First-principles data

With SevenNet-l3i5 (machine-learned potential), we obtain for TaRePb2Si2 (C2/m) a Voigt–Reuss–Hill shear modulus of 40.75 GPa, a VRH Young's modulus of 110.6 GPa, a νH of 0.357, a polycrystalline longitudinal elastic wave velocity vl of 3.795 km/s, a polycrystalline transverse sound velocity of 1.790 km/s and a θD from the mean sound velocity of 227.9 K. With PET-OMat-S (machine-learned potential), we obtain for cubic LaZn3B (Pm-3m, no. 221) (external pressure of 4 GPa) a Voigt–Reuss–Hill shear modulus of 12.43 GPa, a VRH Young's modulus of 35.54 GPa, an elastic modulus C11 of 103.0 GPa, an elastic modulus C12 of 75.31 GPa, an elastic modulus C44 of 11.55 GPa and a νH of 0.430. Calculations on Sn (Fd-3m) (at 8 GPa) with DFT-PBE yield a Voigt–Reuss–Hill shear modulus of 21.83 GPa, a VRH Young's modulus of 59.47 GPa, an elastic modulus C11 of 90.81 GPa, an elastic modulus C12 of 62.42 GPa and an elastic modulus C44 of 29.13 GPa. Measurements on Sn (Fd-3m) at ambient pressure find a C11 of 70 GPa (inelastic neutron scattering data) and a C44 of 36.2 GPa (inelastic neutron scattering). Measurements on Sn (I41/amd) at ambient pressure find a Young's modulus of 50 GPa. Measurements on Sn (diamond, Fd-3m) at ambient pressure find a C12 of 29 GPa. Measurements on Sn (tetragonal, I41/amd) at ambient pressure find a shear modulus of 20.4 GPa (polycrystal). Calculations on tetragonal NbN (I41md, no. 109) with PET-MAD-S 1.6 (machine-learned potential) yield a Voigt–Reuss–Hill shear modulus of 213.3 GPa, a VRH Young's modulus of 516.7 GPa, an elastic modulus C11 of 643.9 GPa, an elastic modulus C12 of 145.4 GPa, an elastic modulus C13 of 142.0 GPa and an elastic modulus C33 of 542.3 GPa. Measurements on NbN (hexagonal epsilon-NbN, P63/mmc) find a shear modulus of 200.5 GPa (ceramic, 300 K, ultrasonic interferometry). Measurements on NbN (hexagonal) find a Young's modulus of 480 GPa.